Calculated properties

Task: estimate the PBE result for InSb (space group Pmmn) (biaxially strained by -0.5% in the (100) plane).
Answer: a-axis lattice constant 4.349 Å, lattice constant b 6.011 Å, lattice parameter c 4.407 Å, D_calc 6.820 g/cm³, mean NN distance 3.048 Å and minimum first-shell distance around Sb 3.048 Å
When unstrained InSb (F-43m) is measured, the density is 5.76 g/cm³ (single crystal).

Q: What does rev-vdW-DF2 give for ordered MoS₀.₂₅Se₁.₇₅ (space group Pm)?
A: The a-axis lattice constant is 5.688 Å, the lattice constant b is 3.285 Å, the lattice parameter c is 12.96 Å, the D_calc is 6.642 g/cm³, the mean NN distance is 2.506 Å and the angle β between the conventional lattice vectors a and c is 90.01 degrees.

Q: What does PBE+D3(BJ) give for 1T-TiSe₂ (biaxially strained by -1.2% in the (0001) plane)?
A: The a-axis lattice constant is 3.440 Å, the lattice parameter c is 5.894 Å, the D_calc is 5.657 g/cm³, the mean NN distance is 2.533 Å, the minimum first-shell distance around Ti is 2.533 Å and the longest Ti–neighbour distance in the first coordination sphere is 2.533 Å.
Experiment gives unstrained TiSe2 (CdI2 type, P-3m1) a = 3.54 Å. Experiment gives unstrained TiSe2 (hexagonal, P-3m1) a density of 5.26 g/cm³.

Task: estimate the rev-vdW-DF2 result for In₂Al₄N₅Sb (space group P3m1).
Answer: a-axis lattice constant 3.200 Å, lattice parameter c 19.62 Å, D_calc 5.052 g/cm³, mean NN distance 2.026 Å, minimum first-shell distance around In 2.069 Å and longest In–neighbour distance in the first coordination sphere 2.269 Å

Q: What does PBEsol give for Li₃BiAs₂Cl₂ (space group Fmm2) (pressurized to 3 GPa)?
A: The a-axis lattice constant is 8.778 Å, the lattice constant b is 10.62 Å, the lattice parameter c is 6.550 Å, the D_calc is 4.902 g/cm³, the mean NN distance is 2.610 Å and the ⟨d⟩ from the Bi site to its 7 NNs is 2.833 Å.

Q: What does PBEsol give for ordered In₀.₈₇₅Ga₀.₁₂₅N (space group P3m1)?
A: The a-axis lattice constant is 3.494 Å, the lattice parameter c is 22.68 Å, the D_calc is 6.824 g/cm³ and the mean NN distance is 2.114 Å.

Task: estimate the PBEsol result for In5GaNAs5 (space group Cm) (+0.75% uniaxial strain along [001]).
Answer: a-axis lattice constant 15.25 Å, lattice constant b 4.127 Å, lattice parameter c 9.811 Å, D_calc 5.767 g/cm³, mean NN distance 2.421 Å and minimum first-shell distance around N 1.984 Å

Q: What does PBEsol give for IrMn (space group C2/m)?
A: The a-axis lattice constant is 4.613 Å, the lattice constant b is 2.683 Å, the lattice parameter c is 4.481 Å, the D_calc is 15.77 g/cm³, the mean NN distance is 2.603 Å and the angle β between the conventional lattice vectors a and c is 110.2 degrees.

Task: estimate the PBEsol result for Pb4HfZrSn2O12 (space group Amm2) (+1% biaxial strain in the (100) plane).
Answer: a-axis lattice constant 8.113 Å, lattice constant b 8.286 Å, lattice parameter c 8.440 Å, D_calc 8.943 g/cm³, mean NN distance 2.128 Å and minimum first-shell distance around O 1.980 Å

Task: estimate the PBEsol result for PdNi₃Ge₂Si₂ (space group Pm) (pressurized to 10 GPa).
Answer: a-axis lattice constant 5.429 Å, lattice constant b 3.213 Å, lattice parameter c 5.725 Å, D_calc 8.047 g/cm³, mean NN distance 2.307 Å and minimum first-shell distance around Pd 2.416 Å

Task: estimate the PBE result for Zr2OsCu (space group P4/mmm).
Answer: a-axis lattice constant 3.261 Å, lattice parameter c 6.639 Å, D_calc 10.26 g/cm³, mean NN distance 2.838 Å, minimum first-shell distance around Cu 2.846 Å and longest Cu–neighbour distance in the first coordination sphere 2.846 Å

Q: What does PBE give for Cs₂TiGe₃O₉ (space group P6₃/m) (biaxially strained by -0.75% in the (0001) plane)?
A: The a-axis lattice constant is 7.263 Å, the lattice parameter c is 10.59 Å, the D_calc is 4.636 g/cm³, the mean NN distance is 1.953 Å, the minimum first-shell distance around O is 1.743 Å and the longest O–neighbour distance in the first coordination sphere is 1.820 Å.
Measurements on unstrained Cs2TiGe3O9 (P63/m) find a = 7.191, c = 10.36 Å (diffraction).